When α-Cr (external pressure of 4 GPa) is calculated with PBEsol, the volume per atom is 11.0 Å³/atom. As measured, Cr (Im-3m) at ambient pressure has a volume of 11.99 Å³/atom (diffraction). When TaNbAl6 in Cmmm is calculated with PBEsol, the average distance from Nb to its 12 nearest neighbors is 2.813 Å. When Mg2CaN2 in P-3m1, #164 is calculated with r2SCAN, the a-axis lattice constant is 3.530 Å, the length of lattice vector c is 6.058 Å, the ρ_calc is 2.964 g/cm³ and the average distance from each atom to its closest neighbor is 2.212 Å. When it is measured, a = 3.54, c = 6.091 Å. When ordered Sc0.25Ga0.5Al0.25N in P-4m2, #115 is calculated with PBE, the mh* (harmonic average over directions) is 0.911 m₀. When half-Heusler PdLuSb is calculated with LAK, the E_form is -1.05 eV per atom. When D019 Ni3Zr in P63/mmc is calculated with PET-OMat-S (machine-learned potential), the volume per atom is 13.1 Å³/atom. When it is measured, the volume is 13.27 Å³/atom (diffraction). When IrCu in P4/mmm, #123 is calculated with PET-OMAD-S (machine-learned potential), the shear modulus (VRH average) is 81.69 GPa, the Hill Young's modulus EH is 219.6 GPa, the maximum zone-centre vibrational frequency of the computational cell is 243.4 cm-1, the mixing energy relative to Ir and Cu in the Fm-3m structure is 253.9 meV atom⁻¹, the ν_VRH is 0.344 and the polycrystalline longitudinal sound velocity is 4.559 km s⁻¹. We ran PW91 on ordered Cd0.5Zn0.5S0.5Se0.5 in R3m, #160 and found that its theoretical band-gap energy is 1.02 eV. Experiment gives Cd0.5Zn0.5S0.5Se0.5 (wurtzite, P63mc) a band gap of 2.43 eV (film, 300 K, optical transmission). When AuAg3 in Fm-3m, #225 is calculated with SCAN, the density of states N(E) averaged over approximately EF ± 0.2 eV is 0.262 states/eV per atom and the mean magnitude of the group velocity on the Fermi surface is 12.99 10⁵ m/s. We ran PBEsol on ScCu2Al in Fm-3m and found that its theoretical band-gap energy is 0.00 eV. We ran PBEsol on HSE06 bands + SOC on ordered ZnS0.5Te0.5 in P3m1, #156 (+3% equibiaxial strain in (0001)) and found that its spherically averaged electron mobility μn (300 K) is 368.7 cm2/V·s, its electron mobility μn (avg. in strained plane, T = 300 K) is 345.5 cm2/V·s, its 300 K electron mobility, perpendicular to the plane of strain is 415.0 cm2/V·s, its 300 K hole mobility μp, avg. over crystal directions is 119.2 cm2/V·s, its μh (strain-plane average, 300 K) is 164.1 cm2/V·s and its μh (300 K, perpendicular to the strained plane) is 29.34 cm2/V·s. When AlTi2C MAX phase in P63/mmc, #194 (+1% equibiaxial strain in (0001)) is calculated with LDA, the density of states N(E) averaged over approximately EF ± 0.2 eV is 0.326 states/eV per atom, the strain energy per atom is 2.758 meV atom⁻¹ and the mean in-plane normal stress in the tension-positive convention is 3.489 GPa. When hexagonal close-packed Lu is calculated with PET-MAD-S 1.6 (machine-learned potential), the volume per atom is 28.1 Å³/atom. In experiments on it, the volume is 29.69 Å³/atom (diffraction). When CdSrGe in P-6m2, #187 is calculated with PBE, the theoretical band-gap energy is 0.00 eV. We ran PBE on Co6TaTi in P-6m2, #187 and found that its volume per atom is 11.7 Å³/atom. We ran PBEsol on Ni2LuGe2 in I4/mmm, #139 and found that its bulk modulus B is 135 GPa. When In2Zn3 in R-3m, #166 is calculated with PBEsol, the lowest q = 0 optical phonon frequency ν_opt (minus sign if imaginary) is 43.84 cm-1. We ran PBEsol on half-Heusler GaLiSi (in the LiAlSi lattice) (remark: doubtful: the gap is so narrow that the bands may be crossed or inverted) and found that its theoretical smallest direct gap is 1.041 eV. We ran PBEsol on rhombohedral LaAlO3 in R-3c (at 2 GPa) and found that its relative volume change is -0.989 %. When rock-salt CsCl is calculated with PBEsol, the bulk modulus B is 15 GPa. Experimentally, CsCl (CsCl structure, Pm-3m) has a bulk modulus of 18 GPa (298 K, adiabatic). We ran HSE06 on cubic K3Sb and found that its theoretical band-gap energy is 1.36 eV. Measurements on K3Sb (Fm-3m) find a band gap of 1.4 eV (cubic, p-type photocathode). When wurtzite AlP is calculated with PBE, the theoretical band-gap energy is 2.12 eV. As measured, AlP (phase not stated) has a band gap of 2.45 eV (approximate). We ran RPBE on MoTi in P21/m, #11 and found that its density of states N(E) averaged over approximately EF ± 0.2 eV is 1.133 states/eV per atom and its mean magnitude of the group velocity on the Fermi surface is 3.281 10⁵ m/s. We ran PBEsol on AlCuAgTi in P4mm, #99 and found that its bulk modulus B is 130 GPa.